Computed values

orthorhombic Ag3Cu3Sn2 (Pmm2, No. 25), Sn-site In (In_Sn) (site 1 of 2), In doping level: 25%
functional: PBEsol
lattice constant a: 4.475 Å
lattice constant b: 5.789 Å
lattice constant c: 4.958 Å
mean distance from the doped site to its 12 nearest neighbours: 2.865 Å
change in volume per atom: -0.511 %

Pt (platinum), substitutional Pd dopant (Pd_Pt), 1/27 substitution
functional: PBE
lattice constant a: 3.963 Å
mean distance from the doped site to its 12 nearest neighbours: 2.798 Å
change in volume per atom: -0.098 %

fluorite-type strontium chloride
functional: PBEsol
lattice constant a: 6.908 Å
experiment: a = 6.99 Å (CaF2 type)

triclinic SrFe2P4O14 (P-1, No. 2), Fe-site Ge (Ge_Fe) (site 2 of 2), 1/4 substitution
functional: PBE
remark: not the ground state
lattice constant a: 4.879 Å
lattice constant b: 7.056 Å
lattice constant c: 8.194 Å
mean distance from the doped site to its 6 nearest neighbours: 1.908 Å
change in volume per atom: 0.126 %

trigonal Ge7Si (P3m1, No. 156), Si-site In (In_Si), 1/4 substitution
functional: r2SCAN
lattice constant a: 4.002 Å
lattice constant c: 13.17 Å
mean distance from the doped site to its 4 nearest neighbours: 2.564 Å
change in volume per atom: 1.879 %

rhombohedral LaNdH6 (R-3m, No. 166), Nd-site Ba (Ba_Nd), 1/4 substitution
functional: PBE
lattice constant a: 3.921 Å
lattice constant c: 19.17 Å
mean distance from the doped site to its 8 nearest neighbours: 2.559 Å
change in volume per atom: 4.132 %

tetragonal Ti2Cd (I4/mmm, No. 139)
functional: PBE
lattice constant a: 2.865 Å
lattice constant c: 13.49 Å
density: 6.244 g/cm³
mean distance to the nearest neighbour: 2.831 Å
shortest distance between two atoms: 2.814 Å
experiment: a = 2.865, c = 13.42 Å (powder, X-ray diffraction)

W2V2S7Te (P3m1)
functional: PBE+D3(BJ)
lattice constant a: 3.192 Å
lattice constant c: 24.01 Å

LaAu2Si2 (I4/mmm)
functional: PBE
lattice constant a: 4.394 Å
lattice constant c: 10.26 Å
experiment: a = 4.337, c = 10.18 Å (diffraction)

AlAs (Cmc21)
functional: LDA
remark: doubtful
lattice constant a: 3.977 Å
lattice constant b: 6.885 Å
lattice constant c: 6.538 Å
mean distance to the nearest neighbour: 2.438 Å

24R-silicon carbide
functional: LDA
lattice constant a: 3.067 Å
lattice constant c: 60.18 Å
experiment: a = 3.08, c = 52.89 Å (21R)

monoclinic NaSbTe2 (C2/m, No. 12)
functional: PBEsol
lattice constant a: 7.536 Å
lattice constant b: 4.360 Å
lattice constant c: 7.922 Å
density: 5.381 g/cm³
mean distance to the nearest neighbour: 3.098 Å
mean distance from Te to its 6 nearest neighbours: 3.140 Å
experiment: NaSbTe2 (cubic, Fm-3m): density = 5.24 g/cm³ (calculated from lattice parameters; quenched, metastable)

hexagonal Zr3Ti2Si3 (P6_3/mcm, No. 193)
functional: PBE
lattice constant a: 7.805 Å
lattice constant c: 5.334 Å

trigonal MgZn3O4 (P3m1, No. 156)
functional: PBEsol
lattice constant a: 3.247 Å
lattice constant c: 10.35 Å

Ta3TiC4 (P4/mmm), Zr substituting for Ti, 1 in 4
functional: PBEsol
lattice constant a: 3.135 Å
lattice constant c: 8.862 Å
mean distance from the doped site to its 6 nearest neighbours: 2.263 Å
change in volume per atom: 1.366 %

CsCl-type CoFe
functional: PBEsol
lattice constant a: 2.810 Å
density: 8.594 g/cm³
mean distance to the nearest neighbour: 2.433 Å
mean distance from Fe to its 8 nearest neighbours: 2.433 Å
experiment: a = 2.855 Å (CsCl type (B2)), density = 8.23 g/cm³ (wairauite, calculated from X-ray cell)